Computed values

Within DFT-HSE06, SnSi₇Ge₈ (#216) is found to have a calculated bandgap energy of 0.96 eV. Within HSE06@PBE, CdAgPO₄ (#63) is found to have a calculated bandgap energy of 2.73 eV. Within DFT-PBE, WNb (#65) is found to have a calculated bandgap energy of 0.00 eV. Within DFT-HSE06, a (110)-oriented surface of zinc-blende HgSe (#216) (film thickness 13.0 Å) is found to have a calculated bandgap energy of 0.93 eV. Experiment gives bulk HgSe (F-43m) a band gap of 0.0 eV (zero-gap material). A (001)-oriented surface of barite-type KO₄Cl (film thickness 3.7 Å) was studied in DFT-PBE, where its calculated bandgap energy equals 5.40 eV. When bulk KO4Cl (Pnma) is measured, the band gap is 6.0 eV (approximate value). A (100)-oriented surface of WGeSi (#107) (film thickness 9.8 Å) was studied in DFT (LDA), where its calculated bandgap energy equals 0.00 eV. A (010)-oriented surface of K₂PtS₂ (#71) (film thickness 10.3 Å) was studied in DFT (LDA), where its calculated bandgap energy equals 0.17 eV. HgZnO₂ (#156) was studied in PBE0+D3(BJ), where its calculated bandgap energy equals 1.02 eV. PtZnSi₂ (#164) was studied in DFT (LDA), where its calculated bandgap energy equals 0.00 eV. Within DFT (LDA), a (001)-oriented surface of Co₄Cu (#71) (film thickness 12.2 Å) is found to have a calculated bandgap energy of 0.00 eV. Cu₃TeS₃Cl (#160) was studied in AM05, where its calculated bandgap energy equals 0.76 eV. Within HSEsol, GePtS₂Se₂ (#10) is found to have a calculated bandgap energy of 0.77 eV. Within HSE06@PBE, Hf5SiN8 (R-3m) is found to have a calculated bandgap energy of 2.24 eV. A (11-20)-oriented surface of HfN (#194) (film thickness 9.4 Å) was studied in DFT (LDA), where its calculated bandgap energy equals 0.00 eV. Experimentally, bulk HfN (Fm-3m) has a band gap of 0 eV (a metal, no gap). Within WC, a (001) thin film of PbSe (thickness ≈ 9 Å, Sr substituted for the outermost Pb) is found to have a calculated bandgap energy of 1.29 eV. A (0001) film of Ru2Ir (about 13 Å thick ({111} on the underlying cubic axes), with Fe for the outermost Ru) was studied in RPBE, where its calculated bandgap energy equals 0.00 eV. Within DFT-HSE06, NaAgCo2O4 (C2/m) is found to have a calculated bandgap energy of 3.31 eV. Within DFT-PBEsol, a (110) film of GaAlN2 (about 10 Å thick ({100} on the underlying cubic axes), with Y for the outermost Al) is found to have a calculated bandgap energy of 0.35 eV. ZnCdV2O7 (C2) was studied in HSEsol, where its calculated bandgap energy equals 3.76 eV. Sc₂Al (#194) was studied in DFT-r2SCAN, where its calculated bandgap energy equals 0.00 eV. Within DFT-PBE, a (11-20)-oriented surface of CdPbSSe (#160) (film thickness 8.2 Å) is found to have a calculated bandgap energy of 1.29 eV. Sn₃SiO₈ (#71) was studied in LAK, where its calculated bandgap energy equals 2.73 eV. Within PBE+D3, the (0001) surface of Lu2O3 (P-3m1) (11.3 Å film) is found to have a calculated bandgap energy of 3.75 eV. When bulk Lu2O3 (Ia-3) is measured, the band gap is 5.79 eV (optical spectra). The (100) surface of Co3NiSi4 (P21) (8.9 Å film) was studied in DFT-r2SCAN, where its calculated bandgap energy equals 0.00 eV. GaBNAs (Pmn21) was studied in DFT-HSE06, where its calculated bandgap energy equals 1.10 eV. Within DFT-PBEsol, a (010)-oriented surface of IrPdSi₂ (#31) (film thickness 10.8 Å) is found to have a calculated bandgap energy of 0.00 eV. Sr₂HfSnO₆ (#87) was studied in HSE06@PBE, where its calculated bandgap energy equals 5.97 eV. A free-standing 2D crystal of Mo₂WTe₆ was studied in DFT-HSE06, where its calculated bandgap energy equals 1.64 eV. Within optB88-vdW, PbSnCl₄ (#31) is found to have a calculated bandgap energy of 3.33 eV. Within PBEsol+D3, a (110) thin film of GaSb (thickness ≈ 9 Å, As substituted for the outermost Sb) is found to have a calculated bandgap energy of 0.67 eV. Within HSE06@PBE, a (110) thin film of Si₂N₂O (thickness ≈ 9 Å, P substituted for the outermost N) is found to have a calculated bandgap energy of 2.93 eV. Within rSCAN, Lu₂TaNbO₈ (#3) is found to have a calculated bandgap energy of 3.98 eV.